Within PBEsol, NbWMoO9 (P3m1) (remark: doubtful) is found to have a formation energy per atom of -2.09 eV atom⁻¹.
CoNiCd₂ (P4/mmm) was studied in PBEsol, where its Debye temperature from elastic wave velocities equals 322.8 K.
Within HSEsol+SOC, BaSr3Ni4Si4 (I4mm) (at 3 GPa) is found to have a volume of 20.2 Å3/atom.
Al₂Ge₂O₇ (C2/m) was studied in PBEsol, where its volume equals 10.8 Å3/atom. Experimentally, Al2Ge2O7 (C2/c) has a volume of 11.39 Å³/atom (diffraction).
Within r²SCAN+rVV10, GeSi₁₁C₂ (R3m) (under uniaxial strain of -1.6% in the [0001] direction) is found to have a DOS near EF (about ±0.4 eV) of 0.076 states/eV per atom, a total energy per atom referenced to zero strain of 3.369 meV atom⁻¹ and a σ_uniaxial (tensile > 0) of -3.933 GPa.
WTiSn2S8 (C2/m) was studied in PBEsol, where its Debye temperature from elastic wave velocities equals 266.9 K.
Within PBEsol, CaLaZnNbO₆ (P1) is found to have a ρ of 5.859 g/cm³, an average nearest-neighbour interatomic distance of 2.053 angstrom, a unit-cell edge length a of 5.556 angstrom, a lattice constant b of 5.579 angstrom, a lattice parameter c of 5.580 angstrom and an average Ca-site bond length (12 nearest neighbors) of 2.812 angstrom.
Within PBEsol, Na₂CdHfSe₂Te₂ (Fmm2) (remark: doubtful) is found to have a directionally averaged hole effective mass (harmonic mean) of 0.888 mₑ.
Cu2ZnSiS2Se2 (C2) was studied in r²SCAN+SOC, where its formation energy per atom equals -0.58 eV atom⁻¹.
Ni₉GaGe₂ (P-3m1) was studied in HSE06 (remark: doubtful), where its energy relative to the composition-weighted average of Ni₃Ge and Ni₃Ga in their Pm-3m forms equals -49.69 meV atom⁻¹.
Within PBEsol, Mn₂VO₄ (C2/m) (remark: not the ground state) is found to have an average Mn-site bond length (4 nearest neighbors) of 2.009 angstrom.
Within PET-OMat-S (machine-learned potential), BeHgZn₂Te₄ (I-4) is found to have a Hill shear modulus of 22.09 GPa, a VRH Young's modulus of 56.68 GPa, an elastic stiffness c11 of 62.86 GPa, an elastic stiffness c12 of 33.54 GPa, an elastic stiffness c13 of 34.16 GPa and an elastic stiffness c33 of 61.74 GPa.
Within mBEEF, SnHfO₃ (R3m) is found to have a directionally averaged hole effective mass (harmonic mean) of 1.027 mₑ.
Within r²SCAN, Pb₃Si (Pmma) is found to have a formation energy per atom of 0.32 eV atom⁻¹.
Within PBEsol+SOC, Ti₂PdAl₃ (R-3m) is found to have a magnetic moment per atom of 0.26 μB/atom.
In₃GaAlP₅ (Cm) (at 6 GPa) was studied in HSE06, where its calculated Eg (direct) equals 2.429 eV.